First-principles data

cobalt platinum selenide CoPtSe4 in P2/m, -3% uniaxial strain along [010]; r2SCAN+rVV10; average volume per atom: 18.9 Å³ per atom
SnGe2Pb2 in Imm2; HSE06; average volume per atom: 32.4 Å³ per atom
Sc4HfTaCo6 in I4/mmm; PBEsol; average volume per atom: 14.7 Å³ per atom
K2MgGeSe3S in Cm; r2SCAN+rVV10; average volume per atom: 25.7 Å³ per atom
Cs4Li2Na2Se3Te in Fmm2, at 3 GPa; r²SCAN; average volume per atom: 29.6 Å³ per atom
As2CaS4 in R-3m; BEEF-vdW; average volume per atom: 22.8 Å³ per atom
Ir-Pt-Ga compound Ir3PtGa4 in P4/mmm; HSE06; average volume per atom: 14.1 Å³ per atom
GaGe2S4ScSe in Cm; r²SCAN; average volume per atom: 21.0 Å³ per atom
TiB in I41/amd; PBEsol; average volume per atom: 10.4 Å³ per atom [measured: TiB (Pnma): volume 10.67 Å³/atom (diffraction)]
CdMg3S3Te in R3m; vdW-DF3-opt2; average volume per atom: 25.7 Å³ per atom
Hg3Se2Te2Zn in Amm2; r2SCAN+rVV10; average volume per atom: 30.1 Å³ per atom
W-Pd-Ag compound WPd2Ag in P4/mmm; PBEsol; average volume per atom: 15.2 Å³ per atom
Y2AlN3 in Immm, +0.8% biaxial strain in the (010) plane; LDA; average volume per atom: 12.5 Å³ per atom
Ge2PbSi5 in I-42m; PBEsol; average volume per atom: 22.6 Å³ per atom
potassium cesium sulfide KCsS in P63/mmc; r²SCAN; average volume per atom: 35.1 Å³ per atom
BrI2Lu in P21/m; rev-vdW-DF2; average volume per atom: 36.8 Å³ per atom
calcite BLuO3; LDA; average volume per atom: 10.9 Å³ per atom [measured: volume 11.31 Å³/atom (diffraction)]
KNa2LaI6 in R3, +1% biaxial strain in the (0001) plane; PBEsol; average volume per atom: 42.4 Å³ per atom
MgHgS2 in P-4m2, -3% uniaxial strain along [100]; WC; average volume per atom: 23.8 Å³ per atom
tin mercury sulfide SnHgS2 in P3m1; LDA (remark: doubtful: it relaxed to a cell whose proportions differ from the given one's by over 8%); average volume per atom: 24.5 Å³ per atom
NiCu in Pm-3m; HSE06; average volume per atom: 11.5 Å³ per atom
Ti-Pt-Zn compound TiPtZn in P4/nmm; HISS; average volume per atom: 15.6 Å³ per atom
Tl3InP2Sb2 in C2; PET-OMAD-S (machine-learned potential); average volume per atom: 31.1 Å³ per atom
As2Se2IBr in Pm; r2SCAN+D3(BJ); average volume per atom: 28.5 Å³ per atom